Formula  Symmetry  Case  Functional  Remark  Result  lab value
Li₅Sn₂  R3̄m, No. 166  -  r2SCAN, for the best-conducting or the mean polarisation  above a zero of ε1 at 1.59 eV that is too damped to count  energy of the lowest plasmon for the best-conducting or the mean polarisation 12.22 eV  -
Ba₂SrUO₆  R3̄, No. 148  -  the Bethe-Salpeter equation (on r2SCAN's bands)  -  height of the lowest singlet exciton above the lowest triplet 395.5 meV; binding energy of the lowest singlet exciton by the Bethe-Salpeter equation 1.645 eV  -
MgAlTe₂I  P3m1, No. 156  -  r2SCAN+rVV10  -  volume 32 Å³/atom  -
La₃Lu  Pm3̄m, No. 221  -  PBEsol with the coupling to phonons  -  Sommerfeld coefficient γ 22.39 mJ/(mol K²)  -
Rb₂KAu₃As₂  R3̄m, No. 166  -  HSE06  -  calculated least direct gap 1.85 eV  -
ZrTaO₃(BO₃)  R3, No. 146  -  r2SCAN+rVV10  -  formation energy -3.1 eV/atom  -
RbLi2AcF6  P4/mmm  -  PBEsol  -  net magnetic moment 0.0 μB/atom  -
LiMgPt₂Sb₂  P4̄m2, No. 115  -  PBEsol  -  density 9.25 g/cm³; states at Fermi level 0.48 per eV per atom  -
KTlSnTe₅  I4/mcm, No. 140  temperature: 300  Boltzmann equation in PET-MAD, on a structure that the potential relaxed and DFT didn't  -  share of the lattice thermal conductivity that is tunnelling between modes at 300 K by the Boltzmann equation in a learned potential 24 %; share of the heat-carrying phonons' scattering that is by four-phonon collisions at 300 K by the Boltzmann equation in a learned potential 13 %; free path beyond which half of the heat is carried at 300 K by the Boltzmann equation in a learned potential 6.5 nm  -
TlPt₂S₃  P3̄m1, No. 164  -  r2SCAN+rVV10  -  net magnetic moment 0.0 μB/atom  -
indium sulphide  Cm, No. 8  -  HSE06  -  net magnetic moment 0.0 μB/atom  -
Tl₂HfAs₂O₆  R3̄m, No. 166  -  HSE06  -  calculated band gap 3.6 eV  -
GeNbS₄  P3̄m1, No. 164  -  r2SCAN, from the optical spectrum  -  plasma energy of the free electrons 3.08 eV  -
Zr₃Os₂Pt  P3̄m1, No. 164  -  r2SCAN  -  net magnetic moment 0.0 μB/atom  -
ordered Hg₀.₅Zn₀.₅I₂  C2/c, No. 15  -  r2SCAN  -  hole mass in the heaviest direction 2.48 mₑ; holes' distance to the next band at their edge 0.02 eV; electrons' least distance to the next band, among the states near their edge 0.16 eV; holes' least distance to the next band, among the states near their edge 0.00 eV; distance from the electrons' edge to the other spin's 0.00 eV; distance from the holes' edge to the other spin's 0.00 eV  -
Sr2IrH4  I4/mmm  -  r2SCAN  -  resistivity at 300 K of a square wire 8 nm wide in r2SCAN 52.6 μΩ cm  -
TlBa₂NbO₆  Fm3̄m, No. 225  -  G0W0@r2SCAN  -  calculated excess of the least direct gap over the band gap by G0W0, before the exciton 0.15 eV  -
Na₂BaNb₂O₇  I4/mmm, No. 139  -  r2SCAN  -  electronic permittivity 4.33; lowest optical vibration at Γ -81 cm⁻¹; highest vibration at Γ, with the longitudinal shift 878 cm⁻¹  -
NaLu₂Au₃  P4/mmm, No. 123  -  r2SCAN  -  volume 22 Å³/atom  -
Al₄O₂(BO₄)(BO₃)  Cmc2₁, No. 36  temperature: 300, bands: hse06, carriers: holes, doping: 19  perturbation theory (r2SCAN)  -  electronic permittivity, as AMSET was given it 2.6  -
lithium tungsten oxide  I4̄, No. 82  -  r2SCAN  -  static dielectric constant 5  Li2WO4 (R-3): static permittivity 5.5 (ceramic, at microwave frequency, sintered at 640 C)
lithium trisilicate  Aem2, No. 39  -  r2SCAN+rVV10  -  volume 12 Å³/atom  Li2Si3O7 (Pbcm): volume 11.95 Å³/atom (298 K, diffraction)
RbNaS  P4/nmm, No. 129  -  DD-RSH-CAM with spin-orbit coupling  -  calculated band gap 4.7 eV  -
MgMoB₃  Cmcm, No. 63  -  r2SCAN  -  density 5.29 g/cm³; cohesive energy 5.47 eV/atom; states at Fermi level 0.241 per eV per atom  -
CdReCO6  P-1  -  r2SCAN  -  calculated least direct gap 3.69 eV  -
β-magnesium molybdate  C2/m, No. 12  -  r2SCAN+rVV10  -  calculated band gap 4.1 eV  band gap 4.97 eV (single crystal, optical absorption edge)
Tl₃(BH₄)Cl₂  P3m1, No. 156  -  r2SCAN  -  electronic permittivity by r2SCAN 3.98  -
potassium cyanate  Ima2, No. 46  -  r2SCAN  -  electronic permittivity 2.33  -
CsAuSe  Cmcm  -  r2SCAN+rVV10  -  volume 35 Å³/atom  volume 35.34 Å³/atom (diffraction)
CaScO₂  R3̄m, No. 166  wavelength: 633, thickness: 10  r2SCAN, from the optical spectrum  -  plasma energy of the free electrons 5.06 eV  -
NaNb2S4  P2/m  wavelength: 633, thickness: 10  r2SCAN, for the best-conducting or the mean polarisation  -  energy of the lowest plasmon for the best-conducting or the mean polarisation 20.92 eV  -
Ti₈Nb₂Al₂Sn₃  P6̄m2, No. 187  -  r2SCAN  -  density 6.13 g/cm³; cohesive energy 4.81 eV/atom; states at Fermi level 0.547 per eV per atom  -